Simulation summary

Nd3Ni13B2 in P6/mmm, #191 | BEEF-vdW | a: 5.066 angstrom | unit cell dimension c: 11.023 angstrom; vs expt.: a = 5.005, c = 10.904 Å (diffraction)
HfRh in Pm-3m | HSEsol | net magnetization: 0.17 μ_B/atom
CrB-type ZrPd | LAK | a: 3.379 angstrom | b: 10.598 angstrom | unit cell dimension c: 4.453 angstrom
strontium metatantalate in Pnma, #62, r2SCAN-optimized structure | G₀W₀@PBE | calculated band gap: 5.08 eV; vs expt.: band gap 4.4 eV (orthorhombic)
pyrite-type RhSe2 in Pa-3 | PBE | a: 6.082 angstrom; vs expt.: a = 6.002 Å (pyrite, 66.7 at.% Se, X-ray powder diffraction)
TlInP2Se6 in P-1 | r2SCAN+D4 | volume per atom: 27.2 Å³ per atom; vs expt.: volume 26.06 Å³/atom (175 K, diffraction)
sodium triborate in P21/c, #14 | HSE06 | a: 9.105 angstrom | b: 11.045 angstrom | unit cell dimension c: 12.102 angstrom | angle β between lattice vectors a and c: 90.99 deg
matlockite-type BaClF in P4/nmm | B3LYP | calculated smallest direct gap: 7.24 eV
rhombohedral LaAlO3 in R-3c | r2SCAN+D4 | volume per atom: 10.8 Å³ per atom; vs expt.: volume 10.85 Å³/atom (diffraction)
bixbyite-type thulium sesquisulfide | r2SCAN0 (remark: 4f levels left out) | calculated smallest direct gap: 4.12 eV
holmium ferrite in Pnma, #62 | HSE06 | formation energy: -2.78 eV per atom; vs expt.: formation enthalpy -1389 kJ/mol (compiled experimental thermochemistry)
C14 ScFe2 in P63/mmc, #194 | optB88-vdW | formation energy: -0.30 eV per atom
CaCl2-type CaBr2 in Pnnm | r²SCAN | volume per atom: 33.0 Å³ per atom; vs expt.: volume 32.74 Å³/atom (diffraction)
BaTi4O9 in Pmmn | PBE | total (electronic + ionic) dielectric constant: 68.0; vs expt.: static permittivity 37.97 (ceramic, at 4 GHz)
cotunnite-type SrH2 in Pnma | r2SCAN0 | a: 6.340 angstrom | b: 3.839 angstrom | unit cell dimension c: 7.291 angstrom; vs expt.: a = 6.382, b = 3.874, c = 7.322 Å (powder X-ray diffraction, on the paper's own axes)
bismuth selenide iodide in Pnma, #62, r2SCAN+rVV10 optimized structure | PBE0 | calculated band gap: 2.78 eV; vs expt.: optical gap 1.3 eV (light polarised E parallel to c)